Simulation summary

crystal, space group, system, theory, remark, result, lab value
tantalum tungsten carbide Ta₃W₃C₄, P3m1, -, MACE-MPA-0 (machine-learned potential), -, G_Hill 110.1 GPa; VRH Young's modulus 296.6 GPa; elastic stiffness c11 499.3 GPa; elastic stiffness c12 217.1 GPa; elastic stiffness c13 239.9 GPa; elastic stiffness c33 504.4 GPa, -
TaSiC₂, P3m1, -, MACE-MPA-0 (machine-learned potential), -, G_Hill 53.83 GPa; VRH Young's modulus 146.0 GPa; elastic stiffness c11 256.1 GPa; elastic stiffness c12 102.8 GPa; elastic stiffness c13 142.4 GPa; elastic stiffness c33 238.3 GPa, -
Mg₂TiSiO₆, R3, -, rigid-ion Morse (force field), -, G_Hill 79.06 GPa; VRH Young's modulus 206.5 GPa; elastic stiffness c11 347.4 GPa; elastic stiffness c12 148.2 GPa; elastic stiffness c13 80.41 GPa; elastic stiffness c33 299.1 GPa, -
intermetallic Fe₃CoPd₈, P2/m, -, PET-OMat-S (machine-learned potential), -, G_Hill 69.40 GPa; VRH Young's modulus 179.5 GPa, -
barium titanium lead oxide Ba₂TiPbO₆, Amm2, -, MACE-MPA-0+D3(BJ) (machine-learned potential), -, G_Hill 54.53 GPa; VRH Young's modulus 137.5 GPa; Poisson's ratio ν_H in the Hill approximation 0.261; polycrystalline longitudinal elastic wave velocity v_l 4.905 km/s; shear sound speed (polycrystalline) 2.791 km/s; Debye temperature from elastic constants 375.8 K, -
alpha-WO₃, P4/nmm, -, DFT (PBE), -, G_Hill 91.84 GPa; VRH Young's modulus 229.5 GPa; elastic stiffness c11 339.6 GPa; elastic stiffness c12 189.1 GPa; elastic stiffness c13 82.85 GPa, -
Sr2Zn4TlIn, R-3m, -, PET-OMAD-S (machine-learned potential), -, G_Hill 15.89 GPa; VRH Young's modulus 42.20 GPa; elastic stiffness c11 62.78 GPa; elastic stiffness c12 30.61 GPa; elastic stiffness c13 29.41 GPa; elastic stiffness c33 63.80 GPa, -
cubic GaSb, -, -, PBE+rVV10L, -, G_Hill 28.09 GPa; VRH Young's modulus 70.37 GPa; elastic stiffness c11 73.77 GPa; elastic stiffness c12 34.19 GPa; elastic stiffness c44 35.52 GPa; Poisson's ratio ν_H in the Hill approximation 0.253, "shear modulus 34 GPa (polycrystal, 298 K), Young's modulus 76 GPa (cubic, 298 K), C11 88.39 GPa (298 K, ultrasonic wave velocities), C12 40.3 GPa (at 298 K, from ultrasonic wave velocities), C44 42.8 GPa (single crystal, 302 K), Poisson's ratio 0.3 (sphalerite)"
D023 Pd₃In, -, started as I4/mmm (form 1), DFT (PBEsol), -, G_Hill 56.74 GPa; VRH Young's modulus 153.5 GPa; elastic stiffness c11 228.2 GPa; elastic stiffness c12 130.3 GPa; elastic stiffness c13 158.4 GPa; elastic stiffness c33 208.9 GPa, -
CaFeOS, Cmc2₁, -, CHGNet 0.3.0 (machine-learned potential), doubtful: it relaxed to a cell whose proportions differ from the given one's by over 8%, G_Hill 14.45 GPa; VRH Young's modulus 40.11 GPa; Poisson's ratio ν_H in the Hill approximation 0.388; polycrystalline longitudinal elastic wave velocity v_l 4.899 km/s; shear sound speed (polycrystalline) 2.097 km/s; Debye temperature from elastic constants 268.3 K, -
wurtzite GaAs, P63mc, -, RPBE, -, G_Hill 38.69 GPa; VRH Young's modulus 94.45 GPa; total energy per atom referenced to the zinc-blende (B3) structure 14.75 meV atom⁻¹; shear sound speed (polycrystalline) 2.840 km/s; Debye temperature from elastic constants 319.8 K, "GaAs (F-43m): Young's modulus 118 GPa, transverse speed of sound 3.35 km/s (single crystal, 300 K, piezoelectrically active shear mode); GaAs (phase not stated): shear modulus 46.6 GPa (isotropic average); GaAs (zincblende, F-43m): Debye temperature 344 K (300 K)"
hafnium tantalum titanium nitride Hf₃TaTi₂N₆, C2/m, -, PET-OMAD-S (machine-learned potential), -, G_Hill 148.6 GPa; VRH Young's modulus 378.7 GPa; Poisson's ratio ν_H in the Hill approximation 0.274; polycrystalline longitudinal elastic wave velocity v_l 6.386 km/s; shear sound speed (polycrystalline) 3.561 km/s; Debye temperature from elastic constants 537.6 K, -
intermetallic NbMoGa₁₀, R3̄, -, SevenNet-0 (machine-learned potential), -, G_Hill 11.09 GPa; VRH Young's modulus 31.89 GPa; elastic stiffness c11 91.88 GPa; elastic stiffness c12 75.16 GPa; elastic stiffness c13 102.8 GPa; elastic stiffness c33 155.3 GPa, -
InGaSeTe, R3m, -, PET-OMat-S+D3(BJ) (machine-learned potential), -, G_Hill 17.06 GPa; VRH Young's modulus 42.98 GPa; elastic stiffness c11 68.42 GPa; elastic stiffness c12 21.42 GPa; elastic stiffness c13 13.15 GPa; elastic stiffness c33 44.01 GPa, -
cubic RbPbI3, Pm-3m, -, PBE+SOC, -, G_Hill 5.97 GPa; VRH Young's modulus 15.75 GPa; elastic stiffness c11 34.53 GPa; elastic stiffness c12 4.41 GPa; elastic stiffness c44 2.85 GPa, -
Ga5AlAs3Sb3, R3, -, PET-OMat-S (machine-learned potential), -, G_Hill 29.77 GPa; VRH Young's modulus 74.28 GPa; elastic stiffness c11 91.05 GPa; elastic stiffness c12 32.85 GPa; elastic stiffness c13 20.35 GPa; elastic stiffness c33 112.6 GPa, -
AlB2-type NbB₂, P6/mmm, -, PET-OMat-S (machine-learned potential), -, G_Hill 203.0 GPa; VRH Young's modulus 484.3 GPa; elastic stiffness c11 563.9 GPa; elastic stiffness c12 87.63 GPa; elastic stiffness c13 165.8 GPa; elastic stiffness c33 407.5 GPa, Young's modulus 650 GPa (hexagonal)
thallium tin fluoride Tl₂SnF₆, P3̄m1, -, CHGNet 0.3.0 (machine-learned potential), -, G_Hill 7.54 GPa; VRH Young's modulus 20.11 GPa; elastic stiffness c11 32.25 GPa; elastic stiffness c12 16.92 GPa; elastic stiffness c13 14.05 GPa; elastic stiffness c33 27.70 GPa, -
vanadium cobalt nickel silicide V₃Co₄NiSi₄, Pm, -, PET-OMat-S (machine-learned potential), -, G_Hill 79.51 GPa; VRH Young's modulus 210.0 GPa, -
Tl₂ClBr, P4/mmm, -, WC, -, G_Hill 12.70 GPa; VRH Young's modulus 33.59 GPa; elastic stiffness c11 50.31 GPa; elastic stiffness c12 22.02 GPa; elastic stiffness c13 22.07 GPa, -
Zn3SeTe2, P3m1, -, Stillinger-Weber (force field), -, G_Hill 26.58 GPa; VRH Young's modulus 70.39 GPa; elastic stiffness c11 113.0 GPa; elastic stiffness c12 54.64 GPa; elastic stiffness c13 42.86 GPa; elastic stiffness c33 96.87 GPa, -
Nb2C, P-3m1, -, PET-OMAD-S (machine-learned potential), -, G_Hill 60.89 GPa; VRH Young's modulus 164.8 GPa; elastic stiffness c11 344.7 GPa; elastic stiffness c12 101.6 GPa; elastic stiffness c13 117.2 GPa; elastic stiffness c33 320.1 GPa, -
intermetallic NaEuZn₂, P4/mmm, -, SevenNet-l3i5 (machine-learned potential), not the ground state, G_Hill 10.22 GPa; VRH Young's modulus 26.09 GPa; elastic stiffness c11 27.62 GPa; elastic stiffness c12 16.29 GPa; elastic stiffness c13 14.93 GPa; elastic stiffness c33 28.00 GPa, -
tin silicide SnSi₃, P3m1, on the lattice of GeSi3, PET-MAD-S 1.6 (machine-learned potential), -, G_Hill 38.41 GPa; VRH Young's modulus 104.1 GPa; elastic stiffness c11 172.9 GPa; elastic stiffness c12 97.51 GPa; elastic stiffness c13 77.75 GPa; elastic stiffness c33 231.1 GPa, -
intermetallic Hf₂W, Fmmm, -, MACE-MPA-0 (machine-learned potential), -, G_Hill 36.01 GPa; VRH Young's modulus 99.53 GPa; Poisson's ratio ν_H in the Hill approximation 0.382; polycrystalline longitudinal elastic wave velocity v_l 3.526 km/s; shear sound speed (polycrystalline) 1.542 km/s; Debye temperature from elastic constants 191.7 K, -
Ga3As2Sb, I-4m2, on the lattice of Al3As2Sb, r2SCAN meta-GGA, -, G_Hill 40.75 GPa; VRH Young's modulus 100.2 GPa; elastic stiffness c11 122.5 GPa; elastic stiffness c12 20.58 GPa; elastic stiffness c13 41.93 GPa, -
cubic perovskite PbGeO₃, -, -, DFT-LDA, -, G_Hill 122.7 GPa; VRH Young's modulus 305.1 GPa; elastic stiffness c11 315.9 GPa; elastic stiffness c12 139.0 GPa; elastic stiffness c44 152.8 GPa; Poisson's ratio ν_H in the Hill approximation 0.243, -
B₂NP, P3m1, -, DFT-LDA, -, G_Hill 204.4 GPa; VRH Young's modulus 472.6 GPa; elastic stiffness c11 490.9 GPa; elastic stiffness c12 88.53 GPa; elastic stiffness c13 58.22 GPa, -
vanadium telluride V₃Te₄, P6₃/m, -, MACE-MPA-0 (machine-learned potential), doubtful: it relaxed to a cell whose proportions differ from the given one's by over 8%, G_Hill 22.63 GPa; VRH Young's modulus 54.14 GPa; elastic stiffness c11 55.58 GPa; elastic stiffness c12 15.28 GPa; elastic stiffness c13 20.52 GPa; elastic stiffness c33 43.86 GPa, -
indium aluminum phosphide In₂AlP₃, P3m1, -, GFN1-xTB (tight binding), -, G_Hill 27.28 GPa; VRH Young's modulus 72.21 GPa; elastic stiffness c11 108.0 GPa; elastic stiffness c12 50.20 GPa; elastic stiffness c13 44.82 GPa; elastic stiffness c33 117.0 GPa, -
scandium lutetium gallium oxide ScLuGa₂O₆, P3̄m1, -, MACE-MPA-0 (machine-learned potential), -, G_Hill 78.77 GPa; VRH Young's modulus 204.3 GPa; elastic stiffness c11 253.0 GPa; elastic stiffness c12 122.6 GPa; elastic stiffness c13 129.4 GPa; elastic stiffness c33 239.5 GPa, -
cerium nickel germanide CeNi₄Ge, Cmmm, -, MACE-MPA-0 (machine-learned potential), -, G_Hill 59.52 GPa; VRH Young's modulus 157.8 GPa; Poisson's ratio ν_H in the Hill approximation 0.325; polycrystalline longitudinal elastic wave velocity v_l 5.146 km/s; shear sound speed (polycrystalline) 2.618 km/s; Debye temperature from elastic constants 360.2 K, -